First-principles data

PBEsol+D3 run on spinel Al2HgS4 finished: effective mass of electrons = 0.14 m0
DFT-PBEsol run on Al2GaPAs2 (Cm, no. 8) (remark: doubtful) finished: effective mass of electrons = 0.33 m0
DFT (LDA) run on lithium copper gallium telluride LiCuGa2Te4 (I-4, no. 82) (remark: doubtful) finished: effective mass of electrons = 0.21 m0
GLLB-SC run on zinc-blende CdSe (F-43m), +1% biaxial strain in the (001) plane finished: effective mass of electrons = 0.10 m0 [measured: CdSe (F-43m): electron mass = 0.119 m_e (film, doped, 10.5 nm, 4.2 K, cyclotron resonance)]
DFT-r2SCAN run on Ba2ZnN2 (I4/mmm) (remark: doubtful) finished: effective mass of electrons = 0.77 m0
vdW-DF-cx run on ScBO3 (R-3c, no. 167), cell parameters taken from LuBO3 finished: effective mass of electrons = 1.76 m0
DFT (LDA) run on AlBNP (P3m1, no. 156), uniaxial strain ε = -1% along [11-20] finished: effective mass of electrons = 0.42 m0
DFT-PBE run on LiPN2 (I-42d), +2% uniaxial strain along [100], other dimensions held finished: effective mass of electrons = 0.46 m0
DFT-r2SCAN run on cubic BAs (F-43m, no. 216), under 12 GPa pressure finished: effective mass of electrons = 0.28 m0
DFT-PBEsol run on barium strontium fluoride BaSr3F8 (Pm-3m, no. 221) finished: effective mass of electrons = 0.51 m0
r2SCAN+D3(BJ) run on CdCl2-type CdBr2, uniaxial strain ε = +1.5% along [11-20] finished: effective mass of electrons = 0.29 m0
DFT-PBE run on antifluorite Li2Se (Fm-3m) finished: effective mass of electrons = 0.38 m0
revPBE+D3(BJ) run on zinc-blende ZnS (F-43m, no. 216), under 10 GPa pressure finished: effective mass of electrons = 0.20 m0 [measured: ZnS (F-43m) at ambient pressure: electron mass = 0.2 m_e (infrared cyclotron resonance in pulsed fields)]
DFT-r2SCAN run on sinoite (Si2N2O) finished: effective mass of electrons = 0.46 m0
PBE+D3 run on B2AsSb (R3m) finished: effective mass of electrons = 0.30 m0
DFT-r2SCAN run on rock-salt MgS (Fm-3m, no. 225) finished: effective mass of electrons = 0.35 m0
DFT-PBEsol run on magnesium titanium selenide MgTiSe3 (R-3, no. 148) (remark: doubtful: the gap is so narrow that the bands may be inverted) finished: effective mass of electrons = 0.93 m0
DFT-PBE run on scandium gallium nitride ScGaN2 (R3m, no. 160) finished: effective mass of electrons = 0.22 m0
MS2 run on Sn2GeSi (P-4m2, no. 115) (remark: doubtful) finished: effective mass of electrons = 0.11 m0
DFT (LDA) run on c-BP finished: effective mass of electrons = 0.31 m0 [measured: electron mass = 0.67 m_e (zincblende, 300 K)]
LDA (VWN) run on MgZnSSe (P3m1), at 3 GPa finished: effective mass of electrons = 0.17 m0
DFT-PBEsol run on xenotime YPO4 (I4_1/amd, no. 141) finished: effective mass of electrons = 1.44 m0
DFT-PBEsol run on 3C-SiC (F-43m), +4.5% biaxial strain in the (110) plane finished: effective mass of electrons = 0.30 m0 [measured: unstrained SiC (zincblende, F-43m): electron mass = 0.31 m_e]
PBE+D3(BJ) run on zinc-blende InP, uniaxial strain ε = -1.2% along [111] finished: effective mass of electrons = 0.05 m0 [measured: unstrained InP (zincblende, F-43m): electron mass = 0.075 m_e (298 K)]